| formula | space group | method | remark | atomic volume [Å³/atom] | measured |
|---|---|---|---|---|---|
| FeSi-type OsSi | P213 | AM05 | - | 13 | volume 13.22 Å³/atom (diffraction) |
| gamma-InSe | R3m | GGA-PBE | - | 34 | - |
| half-Heusler ZrNiSn | - | r2SCAN+D4 | - | 19 | volume 19.04 Å³/atom (diffraction) |
| orthorhombic SrMgSnSe4 | Fdd2, #43 | r2SCAN+rVV10 | - | 29 | volume 28.47 Å³/atom (293 K, diffraction) |
| C15 YFe2 | Fd-3m, #227 | rev-vdW-DF2 | - | 16 | - |
| Sr(OH)2 | Pnma | LDA | - | 11 | - |
| iseite (Mn2Mo3O8) | - | B3LYP | - | 12 | volume 11.48 Å³/atom (293 K, diffraction) |
| rhombohedral K2Mg(CO3)2 | R-3m, #166 | optB86b-vdW | - | 12 | - |
| tetragonal PdPb2 | I4/mcm, #140 | RPBE | - | 25 | volume 22.95 Å³/atom (diffraction) |
| β-Ag2Te | - | GGA-PBE | - | 23 | volume 22.58 Å³/atom (295 K, diffraction) |
| monoclinic TiS3 | P2_1/m, #11 | revPBE | - | 25 | volume 18.12 Å³/atom (293 K, diffraction) |
| C15 TaV2 | Fd-3m | r2SCAN+rVV10 | - | 15 | volume 15.29 Å³/atom (diffraction) |
| barite (BaSO4) | - | PBE+D3 | - | 15 | volume 14.45 Å³/atom (diffraction) |
| K2Hg3Sn2S8 | Aea2 | HSE06+D3 | - | 26 | volume 27.20 Å³/atom (293 K, diffraction) |
| Magnéli phase V5O9 | - | HSEsol | - | 10 | volume 10.09 Å³/atom (diffraction) |
| orthorhombic Cr2SiO4 | Fddd, #70 | rev-vdW-DF2 | - | 11 | volume 10.89 Å³/atom (diffraction) |
| CdCl2-type NiI2 | R-3m | GGA-PBEsol | - | 28 | - |
| ZnSc2S4 | Fd-3m | BLYP | - | 22 | - |
| orthoferrite SmFeO3 | - | r2SCAN0 | - | 11 | volume 11.63 Å³/atom (diffraction) |
| diamond cubic Si | Fd-3m | revPBE+D3 | D3 may have made this false | 20 | volume 20.02 Å³/atom (300 K, diffraction) |
| schreibersite (Fe3P) | - | optB86b-vdW | - | 11 | - |
| ilmenite-type MnTiO3 | - | B3LYP | - | 11 | volume 10.89 Å³/atom (diffraction) |
| B11 ZrAg | - | optB86b-vdW | - | 20 | volume 19.85 Å³/atom (diffraction) |
| monoclinic Sm2O3 | C2/m, #12 | revTPSS | - | 15 | volume 14.97 Å³/atom (diffraction) |
| orthorhombic CuSCN | Pbca, #61 | r2SCAN+rVV10 | - | 16 | volume 16.53 Å³/atom (diffraction) |
| Rb2CuCl4 | Cmce | B3LYP | - | 32 | volume 28.70 Å³/atom (diffraction) |
| Heusler Ru2TiSi | - | r²SCAN | - | 13 | - |
| Pd3Si | Pnma | r2SCAN+D3 | - | 14 | - |
| antifluorite Be2B | - | GGA-PBE | - | 8 | volume 8.49 Å³/atom (diffraction) |
| SmScO3 | Pnma | vdW-DF-cx | - | 13 | volume 12.70 Å³/atom (diffraction) |
| hcp Zn | - | GGA-PBEsol | - | 14 | volume 15.21 Å³/atom (diffraction) |
| hcp Sc | P63/mmc | MS2 | - | 25 | volume 24.81 Å³/atom (diffraction) |